Compound & Symmetry & System & Method & Volume [Å³ per atom] & lab value \\
\hline
tetragonal SnAgNi & I4/mmm & - & HSE12s & 18 & - \\
hexagonal MoTiW₂Te₈ & P6̄m2 & -1.5% uniaxial strain along [11-20] & r2SCAN+rVV10 & 26 & - \\
La2InSi & Amm2 & - & r2SCAN meta-GGA & 30 & - \\
cubic Co₄IrHf & F4̄3m & - & SevenNet-l3i5 (machine-learned potential) & 13 & - \\
orthorhombic ordered Hf₀.₇₅Ti₀.₂₅N & Cmmm & - & HSE06 hybrid DFT & 11 & - \\
trigonal Ag₂SrS₂ & P3̄m1 & - & DFT (PBEsol) & 21 & - \\
rhombohedral ZnRh₃Sr₂ & R3̄m & - & HSE06 hybrid DFT & 19 & - \\
orthorhombic CaSc₂O₄ (calcium scandate) & Cmcm & - & DFT (PBEsol) & 12 & CaSc2O4 (Pnma): volume 11.80 Å³/atom (diffraction) \\
orthorhombic TiSi (titanium monosilicide) & Cmcm & - & DFT (PBEsol) & 15 & - \\
triclinic ordered SrAl₁.₅Ga₂.₅S₇ & P1 & - & HSE06 hybrid DFT & 25 & - \\
Pb2Si3Ge3 & Cm & - & HSE06 hybrid DFT & 26 & - \\
cubic ordered Mg₀.₅Zn₀.₅Pd & Fm3̄m & - & DFT (PBEsol) & 14 & - \\
tetragonal Cu₂SrO₂ & I4₁/amd & +1.5% biaxial strain in the (001) plane & r2SCAN meta-GGA & 15 & - \\
monoclinic InCdTi₁₀ & C2/m & -3% uniaxial strain along [100] & DFT-LDA & 16 & - \\
TiMoGeC3 & P3m1 & -0.8% biaxial strain in the (0001) plane & HSE06 hybrid DFT & 12 & - \\
hexagonal HfGe & P6₃/mmc & started as NiAs type & r2SCAN-L & 21 & - \\